{"formula": "Si grown at 1200 °C and doped with Ga to 10^20.36 cm⁻³", "xc": "VASP (PBEsol with hybrid band edges)", "log₁₀ of the hole density in cm⁻³": 20.36, "dopant supersaturation [eV]": 0.194}
{"formula": "beta-MoB", "xc": "r2SCAN+rVV10", "V/N [A^3/atom]": 10.2, "lab value": "MoB (I41/amd): volume 10.23 Å³/atom (diffraction)"}
{"formula": "Ra2BaZrO5", "sg": "P4/nmm", "xc": "r²SCAN", "crystal density [g/cm^3]": 7.42, "energy relative to competing phases [meV atom⁻¹]": 13, "E_coh per atom [eV atom⁻¹]": 5.90}
{"formula": "Y2Pt2Pb", "sg": "P4/mbm", "xc": "r²SCAN", "E_f [eV atom⁻¹]": -1.14}
{"formula": "BaSc5Ru4 (001) surface", "sg": "P4/nmm", "xc": "r²SCAN", "workfunction [eV]": 2.44}
{"formula": "K2CoIrS4 (10-1) surface", "sg": "P2/m", "case": "without spin polarization", "xc": "r2SCAN+rVV10", "surface energy γ [J m-2]": 0.64}
{"formula": "Mg2AlO2(BO3)", "sg": "P2/m", "xc": "r²SCAN", "E_f [eV atom⁻¹]": -3.02}
{"formula": "TbNiAl4", "sg": "Cmcm", "xc": "r²SCAN", "crystal density [g/cm^3]": 5.28, "energy relative to competing phases [meV atom⁻¹]": -7, "electronic DOS g(EF) [per eV per atom]": 0.33}